{"compound": "tetragonal LaVO4", "space_group": "I41/amd", "method": "optB88-vdW", "computed band gap [eV]": 3.04, "lab value": "LaVO4 (monoclinic monazite, P21/c): band gap 3.5 eV (powder)"}
{"compound": "A15 trichromium silicide", "method": "OFR2", "computed band gap [eV]": 0.00, "lab value": "band gap 0 eV (A15, metallic, no gap)"}
{"compound": "Ti2CN", "space_group": "Pmma, orthorhombic", "method": "r2SCAN+SOC", "energy of formation [eV/atom]": -1.32}
{"compound": "Y3BiS4Se2", "space_group": "Pm", "method": "HISS+SOC", "computed band gap [eV]": 2.37}